DFT results

We ran PET-OMat-S (machine-learned potential) on Co<sub>2</sub>PtRh intermetallic in Cmmm, no. 65 and found that its bulk modulus is 83 GPa.
When FeCoB2 in P21/m is calculated with revPBE, the net moment is 0.26 μB/atom.
In experiments on Fe (γ (fcc)), the ordered moment is 0.7 μB (for Fe, precipitates in fcc copper, 1.5-4.6 K, neutron diffraction). We ran DFT-r2SCAN on iron (Fe) in P4<sub>1</sub>32, no. 213 and found that its density of states within about 0.4 eV of the Fermi level is 0.682 states/eV per atom, its spin polarisation near the Fermi level is -52.17 % and its largest spin moment on one atom is 2.770 μB.
We ran HSE03 on antifluorite rubidium oxide and found that its calculated band gap is 2.57 eV.
When BiCuSeO in P4/nmm, no. 129 (under biaxial strain of -3% in the (110) plane, other dimensions fixed) is calculated with DFT-HSE06, the calculated smallest direct gap is 1.702 eV.
When CdS (F-43m) is measured, the highest zone-centre phonon is 246 cm⁻¹ (film, 4.1 nm, 100 K, in situ resonant Raman). When cubic cadmium sulfide in F-43m, no. 216 is calculated with DFT-r2SCAN (remark: without LO-TO splitting), the top optical phonon is 229 cm-1.
When Mn3Pd3AsP2 in P-62m is calculated with DFT-PBE, the energy of formation is -0.32 eV/atom.
When In<sub>3</sub>AlNSb<sub>3</sub> in Pmm2, no. 25 is calculated with SCAN, the density of states within about 0.2 eV of the Fermi level is 0.175 states/eV per atom.
We ran PET-MAD-S 1.6 (machine-learned potential) on the vanadium tungsten molybdenum silicide VW<sub>2</sub>MoSi<sub>8</sub> in P2/m, no. 10 (remark: without LO-TO splitting) and found that its top optical phonon is 444 cm-1.
When the zirconium niobium oxide Zr<sub>2</sub>NbO<sub>6</sub> in P-3m1, no. 164 is calculated with SevenNet-0 (machine-learned potential), the energy of formation is -2.97 eV/atom.
We ran DFT-PBEsol on hexagonal silver oxide (biaxial ε<sub>∥</sub> = +1.5%, (0001) plane) and found that its lowest optical phonon at the zone centre (negative if imaginary) is 131.8 cm⁻¹.
When KSrCO<sub>3</sub>F in P-6m2, no. 187 is calculated with vdW-DF-cx, the mean electron mass is 0.62 m_e.
We ran rev-vdW-DF2 on the lead mercury sulfide PbHgS<sub>2</sub> in R3m, no. 160 and found that its calculated band gap is 0.61 eV.
We ran TPSS on SrAl2Si2 in P-3m1 and found that its volume is 22.6 Å³/atom.
We ran DFT (LDA) on CaBaZr2O6 in P4mm and found that its energy relative to the P4/mmm structure is -7.05 meV/atom.
We ran DFT-PBE on a freestanding sheet of Mo<sub>2</sub>S<sub>3</sub>Te and found that its calculated band gap is 1.36 eV.
We ran DFT-PBE on zinc germanium nitride (ZnGeN<sub>2</sub>) in R-3m, no. 166 and found that its lowest optical phonon at the zone centre (negative if imaginary) is 116.8 cm⁻¹.
When MgZn<sub>7</sub>S<sub>6</sub>Se<sub>2</sub> in P3m1, no. 156 is calculated with DFT-PBEsol, the hole mass (harmonic mean over directions) is 0.394 m_e.
When rock-salt tantalum carbide is calculated with DFT (LDA), the density of states within about 0.2 eV of the Fermi level is 0.326 states/eV per atom and the mean Fermi velocity is 9.321 10⁵ m/s.
When manganese telluride (MnTe) in Cmc2<sub>1</sub>, no. 36 (+0.75% [010] uniaxial strain) is calculated with HSEsol, the net moment is 0.00 μB/atom.
When the barium lanthanum niobium oxide Ba<sub>2</sub>LaNbO<sub>6</sub> in C2/m, no. 12 is calculated with DFT-r2SCAN (remark: without LO-TO splitting), the top optical phonon is 763 cm-1.
We ran PET-OMAD-S (machine-learned potential) on Sn2Ge3Si3 in P3m1 and found that its bulk modulus is 62 GPa.
When FeMn<sub>2</sub>CSn in P4/mmm, no. 123 is calculated with DFT-PBEsol, the density of states within about 0.2 eV of the Fermi level is 0.955 states/eV per atom, the spin polarisation near the Fermi level is -19.23 % and the largest spin moment on one atom is 1.258 μB.
When V4GeSi7 in C2 is calculated with DFT-PBEsol, the energy of formation is -0.51 eV/atom.